Simulation summary

Crystal  Space group  measured  Functional  Modulus of rigidity (G) [GPa]  E-modulus [GPa]
RbCaI3  Pnma  -  r²SCAN+rVV10  9  22
La2HPO2  Cm  -  r²SCAN+D4  46  120
Cd2Sn2SbP3  C2  -  r²SCAN+rVV10  27  71
CuSc2InS4  R3m  -  DFT (r2SCAN)  32  82
SrCa2  Immm  -  DFT (r2SCAN)  8  20
SnSe  P63/mmc  SnSe (Pnma): shear modulus 9.7 GPa (ultrasonic pulse echo); SnSe (α, Pnma): Young's modulus 39 GPa  r²SCAN+rVV10  22  57
CdTe2  Pbca  -  r²SCAN+rVV10  14  37
LiLuO2  P3m1  -  DFT (r2SCAN)  47  123
MgO2  Pa-3  -  DFT (r2SCAN)  94  230
CdV2O6  C2/m  -  DFT (r2SCAN)  29  70
InGa3S4  P21/m  -  r²SCAN+rVV10  22  54
Ni2GaAl  Fm-3m  -  DFT (r2SCAN)  67  178
Ba2PtTiO6  Fm-3m  -  DFT (r2SCAN)  99  251
Y4C2F  Imma  -  DFT (r2SCAN)  52  128
Hf3Be4C5  R-3m  -  DFT (r2SCAN)  206  474
LiBa4Ir3N6  Im-3m  -  DFT (r2SCAN)  26  67
Ba6Sr4Mg2Ga2OsTa2W3O30  Immm  -  r²SCAN+U  88  223
Sr2Sn2V4WMoO22  P1  -  DFT (r2SCAN)  32  82
MnAg3  Cmmm  -  DFT (r2SCAN)  36  96
NaBa2WO4N  P4mm  -  DFT (r2SCAN)  46  117
Zr3AlN  Cmcm  -  DFT (r2SCAN)  98  240
Zn8Si18O41(BO3)2  C2  -  DFT (r2SCAN)  31  72
V2WRe  Fm-3m  -  DFT (r2SCAN)  124  324
BaCaMgTe3  R3m  -  DFT (r2SCAN)  13  35
TiMoRe2  P4/mmm  -  DFT (r2SCAN)  144  370
SrIr2O4  P21/m  -  DFT (r2SCAN)  50  132
LiH  P63/mmc  LiH (Fm-3m): shear modulus 36.5 GPa (polycrystal, 298 K, 7Li isotope, Voigt average of single-crystal constants, ultrasound), Young's modulus 77.6 GPa (powder, ultrasonic pulse-echo)  DFT (r2SCAN)  22  54
Ti4ZnB4  Immm  -  DFT (r2SCAN)  173  400
PtTe5  P-3m1  -  r²SCAN+rVV10  24  59
ThCoGe  Pnma  -  DFT (r2SCAN)  58  144
Sc12Hf4N15  Im-3m  -  DFT (r2SCAN)  170  406
rock-salt ZrS  -  -  DFT (r2SCAN)  58  154